Crystal  Space group  Case  experimental value  Method  Calculated lowest direct bandgap [eV]
AlB2P2As  Imm2, no. 44  -  -  HSE03  0.829
potassium hexafluorobromate (KBrF6)  R-3, no. 148  (11-20) slab, 3.8 Å film  -  HSE06@PBE  5.163
MoSeTe  P6_3mc, no. 186  ultrathin sheet, 2 layers  -  optB88-vdW  0.852
WSSe  R3m, no. 160  -  WSSe (alloy, P63/mmc): optical gap 1.77 eV (1 layer, micro-photoluminescence peak)  LDA  1.780
B1 yttrium nitride (001)  -  9.8 Å film  bulk YN (Fm-3m): smallest direct gap 1.45 eV (powder, optical absorption edge)  HSE06@PBE  1.400
titanium dioxide (anatase)  -  (100) slab, 7.6 Å film  bulk TiO2 (anatase, I41/amd): smallest direct gap 3.98 eV (experiment quoted from earlier work)  GGA-PBE  2.807
wurtzite cadmium sulfide (10-10)  P6_3mc, no. 186  10.9 Å film  bulk CdS (P63mc): band gap 2.42 eV  GGA-PBE  1.441
rh-indium oxide (0001)  -  9.8 Å film  bulk In2O3 (bixbyite, Ia-3): band gap 2.9 eV (direct)  revPBE  1.499
SnMg2SiN4  I-4, no. 82  -  -  HSE06@PBE  3.514
ordered AlP0.6As0.4 (100)  Imm2, no. 44  5.9 Å film  -  HSE06@PBE  1.192
BAs  P63/mmc  sheet, 1 layer  bulk BAs (F-43m): smallest direct gap 4.12 eV (298 K, ellipsometry)  HSE  1.194
Ge5SiAsP5  Cm, no. 8  ultrathin sheet, 2 layers  -  r²SCAN+D3(BJ)  1.475
rhombohedral indium monoselenide  -  ultrathin sheet, 3 layers  bulk InSe (rhombohedral, R3m): smallest direct gap 1.35 eV  r²SCAN  1.191
4H-SnSe2  P63mc  sheet, 2 layers  SnSe2 (phase not stated): smallest direct gap 1.97 eV (single crystal, 77 K, allowed direct transitions, n-type, optical absorption)  r²SCAN+D3(BJ)  1.187
wurtzite zinc oxide (10-10)  P6_3mc, no. 186  8.5 Å film  bulk ZnO (adamantine, P63mc): band gap 3.3 eV (300 K)  HSE06@PBE  2.680
tin dioxide (SnO2)  P3_221, no. 154  (0001) slab, 6.3 Å film  bulk SnO2 (rutile, P42/mnm): band gap 3.6 eV (direct, low temperature)  GGA-PBE  1.507
SnGe2N4 (010)  P2_1/m, no. 11  6.4 Å film  -  HSE06@PBE  1.690
1T-PtSe2  P-3m1  sheet, 1 layer  -  MS2  1.736
boron nitride (BN)  P-6m2, no. 187  ultrathin sheet, 5 layers  BN (hexagonal (h-BN), P63/mmc): smallest direct gap 6.45 eV (film, doped, 300 K, photocurrent excitation spectroscopy)  PBE0@PBE  6.581
Sb2SeTe2  Cm, no. 8  -  Sb2SeTe2 (R-3m): band gap 0.34 eV (296 K, optical transmission)  HSE06@PBE  0.312
zinc-blende gallium arsenide (110)  F-43m, no. 216  4.1 Å film  bulk GaAs (cubic, F-43m): band gap 1.4 eV (298 K)  HSE06@PBE  2.434
tin monoxide (SnO)  Pnma, no. 62  ultrathin sheet, 2 layers  bulk SnO (P4/nmm): smallest direct gap 2.27 eV  rVV10  2.457
ordered Zr0.75Ti0.25Se2  Pmm2, no. 25  ultrathin sheet, 1 layer  -  PBE+D3(BJ)  0.564
SnGeO4  Pmn21  (100) surface, 7.7 Å film  -  GGA-PBE  0.367